First-principles data

We ran DFT-r2SCAN on orthorhombic Hg2GeO4 (Pnma, no. 62) and found that its G-modulus is 10 GPa and its Young's modulus E is 29 GPa. When rhombohedral Sc2CuAl3 (R-3m, no. 166) is calculated with DFT-PBEsol, the G-modulus is 69 GPa and the Young's modulus E is 168 GPa. We ran DFT-r2SCAN on hexagonal Ba3SnN (P6_3/mmc, no. 194) and found that its G-modulus is 6 GPa and its Young's modulus E is 17 GPa. When HfTiO4 (Cmmm) is calculated with DFT-r2SCAN, the G-modulus is 114 GPa and the Young's modulus E is 294 GPa. We ran r2SCAN+rVV10 on monoclinic Na2In2SiS6 (Cc, no. 9) and found that its G-modulus is 10 GPa and its Young's modulus E is 27 GPa. When spinel ZnGa2O4 (Fd-3m) is calculated with r2SCAN+rVV10, the G-modulus is 87 GPa and the Young's modulus E is 229 GPa. In the lab, ZnGa2O4 (Fd-3m) shows a Young's modulus of 227 GPa (polycrystal). When triclinic Y7Cu16CoO32 (P1, no. 1) is calculated with r2SCAN+U, the G-modulus is 68 GPa and the Young's modulus E is 179 GPa. We ran r2SCAN+U on hexagonal delafossite AgFeO2 and found that its G-modulus is 41 GPa and its Young's modulus E is 112 GPa. We ran r2SCAN+rVV10 on tetragonal LiHfON (P4/mmm, no. 123) and found that its G-modulus is 166 GPa and its Young's modulus E is 399 GPa. We ran DFT-r2SCAN on orthorhombic KAu3Sn3 (Pmmn, no. 59) and found that its G-modulus is 19 GPa and its Young's modulus E is 53 GPa. We ran DFT-r2SCAN on Nb3Si (I-4) and found that its G-modulus is 68 GPa and its Young's modulus E is 181 GPa. We ran DFT-r2SCAN on Ag2Au5 (C2/c) and found that its G-modulus is 28 GPa and its Young's modulus E is 79 GPa. When natroxalate (Na2C2O4) is calculated with r2SCAN+rVV10, the G-modulus is 20 GPa and the Young's modulus E is 53 GPa. When Y4Si3 (I-43d) is calculated with DFT (LDA), the G-modulus is 49 GPa and the Young's modulus E is 122 GPa. We ran r2SCAN+rVV10 on Na2LiAlF6 (P21/c) and found that its G-modulus is 39 GPa and its Young's modulus E is 98 GPa. We ran r2SCAN+rVV10 on tetragonal Sn3Si (P-4m2, no. 115) and found that its G-modulus is 32 GPa and its Young's modulus E is 80 GPa.